rhombohedral ordered Sc0.8In0.2N (R-3m); DFT-LDA; volume 11.2 Å³/atom
orthorhombic Ta3VO10 (Amm2); DFT (PBE); ΔEf -2.68 eV atom⁻¹
TiMo3Co8 (P-4m2); EAM (force field); volume 13.1 Å³/atom
Pd5RuGe3 (Amm2); BLYP (remark: doubtful: it includes the strain energy of another functional's geometry); ΔEf -0.24 eV atom⁻¹
calcite-type scandium borate, under biaxial strain of +1% in the (11-20) plane; CHGNet 0.3.0 (machine-learned potential); volume 10.4 Å³/atom [observed: unstrained ScBO3 (R-3c): volume = 9.93 Å³/atom (diffraction)]
trigonal ordered HfS1.5Se0.5 (P3m1); GLLB-SC; theoretical bandgap energy 1.25 eV
tetragonal Zn3SSe2 (I-4m2); r2SCAN meta-GGA; volume 21.5 Å³/atom
NbS2, sheet; DFT (PBE); workfunction 6.10 eV